Within r²SCAN, LaSbTe (space group P4/nmm, No. 129) is found to have a mean atomic volume of 32 A^3/atom. LaCo4B (space group P6/mmm, No. 191) (no spin) was studied in r²SCAN, where its mean atomic volume equals 12 A^3/atom. Li3Ca4C6N3(CN2) (space group Cm) was studied in r²SCAN, where its mean atomic volume equals 13 A^3/atom. MgSn(BO3)2 (space group R-3, No. 148) was studied in GGA-PBE, where its mean atomic volume equals 10 A^3/atom. In experiments on it, the volume is 9.55 Å³/atom (diffraction).